We ran r2SCAN+D4 on Au (gold) (space group Fm-3m) (+1.5% strain along the [111] axis, no transverse cell relaxation) and found that its basal-plane ρλ is 8.460 10⁻¹⁶ Ω m², its product of resistivity and electron mean free path along the c direction is 8.539 10⁻¹⁶ Ω m², its strain energy is 1.586 meV/atom and its applied uniaxial stress (σ > 0 for tension) is 2.268 GPa. We ran r²SCAN on ordered Hf0.5Ti0.5Ge2 (space group Amm2) ((001) in-plane biaxial strain of +2.4%, no out-of-plane cell relaxation) and found that its mean nearest-neighbour distance is 2.690 angstrom, its d_min(Ti–first shell) is 2.758 angstrom and its first-shell Ti bond distance (max.) is 3.052 angstrom. When SrSc2O4 (space group Fd-3m) is calculated with HSE06+BSE, the electron–hole binding energy of the lowest direct excitonic state is 0.937 eV, the lowest optically allowed excitonic transition energy is 4.821 eV and the real part of the complex refractive index at 589 nm with excitonic effects is 1.998. When LiRhS2 (space group P-3m1) is calculated with HSE, the cell parameter a is 3.542 angstrom, the cell length c is 5.725 angstrom, the theoretical density is 4.643 g cm⁻³, the mean nearest-neighbour distance is 2.441 angstrom and the average nearest-neighbor distance around Li (CN = 8) is 2.685 angstrom. When Ni6ScP4 (space group P-6m2) is calculated with SevenNet-l3i5 (machine-learned potential), the B_0 is 186 GPa. We ran HSE on TiZr3N (space group Pm-3m) and found that its near-Fermi-level density of states (DOS, window half-width ≈ 0.2 eV) is 0.776 states/eV per atom, its VRH shear modulus G is 88.68 GPa, its E_Hill is 222.0 GPa, its second-order elastic constant C11 is 252.2 GPa, its second-order elastic constant C12 is 97.59 GPa and its second-order elastic constant C44 is 97.19 GPa. When L12 InPt3 (space group Pm-3m) (under uniaxial strain of +0.75% in the [111] direction) is calculated with rev-vdW-DF2, the volume per atom is 16 Å³ per atom. In experiments on unstrained InPt3 (Pm-3m), the volume is 15.86 Å³/atom (diffraction). We ran GGA-PBEsol on AlFe2Mo (space group Fm-3m) (remark: not the ground state) and found that its near-Fermi-level density of states (DOS, window half-width ≈ 0.2 eV) is 0.928 states/eV per atom, its mean carrier speed at the Fermi energy is 1.866 10⁵ m/s, its spin polarisation near the Fermi level is 80.82 % and its largest single-site spin moment (m_max) is 0.449 μB. When AgRhSr2 (space group P4/mmm) is calculated with HISS, the mean carrier speed at the Fermi energy is 7.975 10⁵ m/s, the VRH shear modulus G is 16.68 GPa, the E_Hill is 43.78 GPa, the second-order elastic constant C11 is 60.05 GPa, the second-order elastic constant C12 is 29.88 GPa and the second-order elastic constant C13 is 28.40 GPa. When Pb3Ge5 (space group Amm2) is calculated with DFT-LDA, the volume per atom is 27 Å³ per atom. When Pd2RbCs3Te4 (space group C2) is calculated with optB88-vdW (remark: doubtful), the conduction-band effective mass is 0.56 m0. When Al2B3As3Sb2 (space group Imm2) (at p = 16 GPa) is calculated with DFT-LDA, the near-Fermi-level density of states (DOS, window half-width ≈ 0.2 eV) is 0.224 states/eV per atom. We ran r²SCAN on ordered Ge1.5Sn1.5C (space group Cm) (remark: without LO-TO splitting) and found that its top zone-centre optical mode is 601 cm^-1. We ran PBEsol+D3(BJ) on LiBC (lithium borocarbide) (space group P-6m2) and found that its near-Fermi-level density of states (DOS, window half-width ≈ 0.2 eV) is 0.051 states/eV per atom. We ran HSE on MoBa3S6 (space group C2/m) and found that its calculated minimum direct band gap is 0.731 eV. When Fe5Hf (space group Cmmm) is calculated with DFT-LDA, the magnetic moment is 1.6 Bohr magnetons per atom. When Ga4SbAsBi2 (space group I-4) is calculated with HSE, the volume per atom is 29 Å³ per atom. We ran r2SCAN+SOC on SnCuLu (space group P63/mmc) and found that its volume per atom is 20 Å³ per atom. When PtAgKF6 (space group P312) is calculated with PET-MAD-S 1.6+D3(BJ) (machine-learned potential), the minimum optical phonon frequency ω_min at the Γ point (imaginary modes negative) is -37.52 cm^-1. When Ga2S2Te (space group I41md) (under uniaxial strain of +1.5% in the [100] direction) is calculated with HSE03, the calculated minimum direct band gap is 2.913 eV. We ran TASK on MoCs2OI5 (space group I4mm) (remark: not the ground state) and found that its magnetic moment is 0.1 Bohr magnetons per atom. We ran PET-MAD-S 1.6 (machine-learned potential) on Cd3ZnBa2Ge4 (space group C222) and found that its volume per atom is 24 Å³ per atom. We ran HISS on La2Rh2Ag (space group P2/m) and found that its volume per atom is 24 Å³ per atom. When BaHBr2 (space group P2/m) is calculated with N12 (remark: doubtful), the hole effective mass (harmonic mean over directions) is 0.991 m0. We ran HSE on InAu3 (space group Pmm2) and found that its near-Fermi-level density of states (DOS, window half-width ≈ 0.2 eV) is 0.237 states/eV per atom and its mean carrier speed at the Fermi energy is 13.49 10⁵ m/s. We ran r²SCAN on ZnMg2O3 (space group I4/mmm) (+1.6% strain along the [001] axis, no transverse cell relaxation) and found that its strain energy is 2.005 meV/atom and its applied uniaxial stress (σ > 0 for tension) is 4.384 GPa. When Al2SSe2 (space group I41md) is calculated with GGA-PBEsol (remark: without LO-TO splitting), the top zone-centre optical mode is 496 cm^-1. When AlGaCu2Se2S2 (space group P1) is calculated with r2SCAN+D3(BJ) (remark: doubtful: it includes the strain energy of another functional's geometry), the mixing energy relative to Cu2GaAlSe4 and Cu2GaAlS4 in the I-4 structure is 4.419 meV/atom. When HgGeSe (space group P3m1) is calculated with GGA-PBEsol, the volume per atom is 24 Å³ per atom. We ran rMS-RPBEl on Be2KBO3F2 (space group R32) (remark: doubtful: it relaxed to a cell whose proportions differ from the given one's by over 8%) and found that its calculated band gap is 6.7 eV. When it is measured, the optical gap is 8.43 eV (UV absorption edge). We ran HSE on ZnBeTe2 (space group Pmc21) and found that its formation energy is -0.5 eV per atom. We ran HSE on GaAlZn2Y (space group F222) and found that its near-Fermi-level density of states (DOS, window half-width ≈ 0.4 eV) is 0.202 states/eV per atom, its highest Γ-point phonon frequency of the simulation cell is 295.5 cm^-1 and its mixing energy relative to YZn2Ga2 and YZn2Al2 in the I4/mmm structure is -3.208 meV/atom.